1. CdMnS2 in C2/m, +1% biaxial strain in the (001) plane: PBE d_max from Cd to its first coordination shell 2.767 angstrom, out-of-plane strain normal to (001) -0.744 %
2. fluorite-type CoSi2 in Fm-3m: optB88-vdW incompressibility 159 GPa; vs measured: CoSi2 (Fm-3m): bulk modulus 158 GPa (298 K, 660 Å film on Si(100), from fitted C11 and C12, Brillouin scattering)
3. La2Se2HI in Pmm2, +2% biaxial strain in the (100) plane: PBEsol calculated minimum vertical band gap 0.483 eV
4. AgCNS in P63mc: PBEsol0 calculated electronic band gap 3.69 eV; vs measured: AgCNS (C2/c): band gap 3.4 eV (powder, nanostructure, diffuse reflectance)
5. SnSb2S2Te2, sheet, +1% biaxial strain in its plane: PBE (remark: doubtful) CBM effective mass 0.30 mₑ
6. PdNiGe₂ in P2₁/m: PBEsol (remark: doubtful: it includes the strain energy of another functional's geometry) formation enthalpy -0.42 eV atom⁻¹
7. La in Fm-3m, at 8 GPa: PBEsol+D3(BJ) electronic density of states near the Fermi level (within about 0.2 eV) 1.541 states/eV per atom, Fermi velocity averaged over the Fermi surface 5.883 10⁵ m/s
8. Ni₃CoSi₂ in Pmc2₁: SevenNet-0 (machine-learned potential) formation enthalpy -0.55 eV atom⁻¹
9. GaYN₂ in P3m1: PBE Hill-averaged shear modulus GH 37.60 GPa, VRH-averaged elastic modulus E 102.0 GPa, single-crystal elastic constant C11 174.2 GPa, single-crystal elastic constant C12 82.81 GPa, single-crystal elastic constant C13 94.85 GPa
10. AlSb in F-43m, +2% biaxial strain in the (001) plane: SCAN (remark: doubtful: the result may have an error that comes from the set-up or the analysis) CBM effective mass 0.31 mₑ; vs measured: unstrained AlSb (F-43m): electron mass 0.3 m_e (mean value)
11. SrSbSe₂Cl, ultrathin sheet: PBEsol nearest-neighbor distance averaged over all atoms 2.753 angstrom, distance between the outermost atomic planes 10.99 angstrom, a 4.287 angstrom, average nearest-neighbor distance at the 4-coordinate Cl site 2.878 angstrom
12. Al₄CoNiIr₂ in Cmmm: SevenNet-0 (machine-learned potential) formation enthalpy -0.80 eV atom⁻¹
13. PZT 60/40 in Cm, uniaxial strain ε = +2% along [100]: PBEsol d_max from Pb to its first coordination shell 2.981 angstrom, avg. transverse strain εT -0.813 %
14. Al₄Ga₂As₃Sb₃ in Cm, +6.75% shear deformation between [100] and [010]: MACE-MPA-0 (machine-learned potential) strain energy Es 14.15 meV atom⁻¹, shear component of the stress tensor 2.516 GPa
15. cadmium(II) fluoride, ultrathin sheet, in-plane strain: +1%, biaxial: HSE06 calculated electronic band gap 5.86 eV
16. ordered Ge₀.₄₃₇₅Si₀.₅₆₂₅ in Pm, (010) in-plane biaxial strain of +2.4%: Tersoff (force field) strain energy Es 13.90 meV atom⁻¹, mean in-plane stress (negative in compression) 4.222 GPa
17. B₂NP in P3m1, +1% uniaxial deformation along [11̄00], cell otherwise fixed: GFN1-xTB (tight binding) (remark: without LO-TO splitting) highest-frequency Γ mode without LO–TO splitting 929 cm⁻¹
18. AlInNSb in R3m: LDA electronic density of states near the Fermi level (within about 0.2 eV) 0.263 states/eV per atom
19. A7 elemental antimony: r2SCAN (remark: doubtful) electronic density of states near the Fermi level (within about 0.4 eV) 0.132 states/eV per atom
20. Pr₃BePSe₄ in P4̄3m: r2SCAN total magnetic moment per atom 0.67 μB per atom
21. In₆PAs₅ in P3m1, (0001) in-plane biaxial strain of +1.2%: r2SCAN lowest Γ-point phonon frequency excluding acoustic modes (imaginary reported as negative) 29.59 cm⁻¹
22. ScAl3O6 in R3: MACE-MPA-0 (machine-learned potential) formation enthalpy -3.20 eV atom⁻¹
23. Sr2NbTiO6 in P4/mmm, +4.5% biaxial strain in the (001) plane, other dimensions held: PBEsol electronic density of states near the Fermi level (within about 0.2 eV) 0.231 states/eV per atom, strain energy Es 63.32 meV atom⁻¹, mean in-plane stress (negative in compression) 16.05 GPa
24. AuCu3-type ScIn3 in Pm-3m, -1% biaxial strain in the (001) plane: PET-MAD-S 1.6 (machine-learned potential) V/N 22.4 Å3/atom; vs measured: unstrained ScIn3 (Pm-3m): volume 22.18 Å³/atom (diffraction)
25. AlIn₄P₃Sb₂ in Cm: HSEsol calculated electronic band gap 0.49 eV
26. Sc₂LiNaSe₄ in P4/mmm: PBE formation enthalpy -1.43 eV atom⁻¹
27. Li₆NBr₃ in Fm3̄m, under 16 GPa pressure: SevenNet-0 (machine-learned potential) lowest Γ-point phonon frequency excluding acoustic modes (imaginary reported as negative) -235.1 cm⁻¹
28. carbon dioxide in P6₂22, under 3 GPa pressure: LDA V/N 7.8 Å3/atom; vs measured: CO2 (Pa-3) at ambient pressure: volume 14.82 Å³/atom (150 K, diffraction)
29. SnReNi₂ in Fm3̄m: PBE formation enthalpy 0.29 eV atom⁻¹
30. Ni₄Co₃Fe₃ in P4mm, uniaxial strain ε = +1% along [001]: MEAM (force field) V/N 11.4 Å3/atom
31. K₃SbO₃ in I4̄3m: SevenNet-l3i5 (machine-learned potential) incompressibility 23 GPa
32. AlGaIn₂O₆ in R3, under 7.5 GPa pressure: r2SCAN calculated minimum vertical band gap 3.117 eV